First-principles data

α-germanium monoselenide, -1.5% biaxial strain in the (001) plane, other dimensions held by DD-r2SCANH -> calculated energy gap 1.28 eV; vs experiment: unstrained GeSe (orthorhombic, Pnma): band gap 1.14 eV (single crystal)
AgO2Sc in P6_3/mmc by WC -> calculated energy gap 2.13 eV; vs experiment: AgO2Sc (R-3m): optical gap 3.8 eV (powder, diffuse reflectance)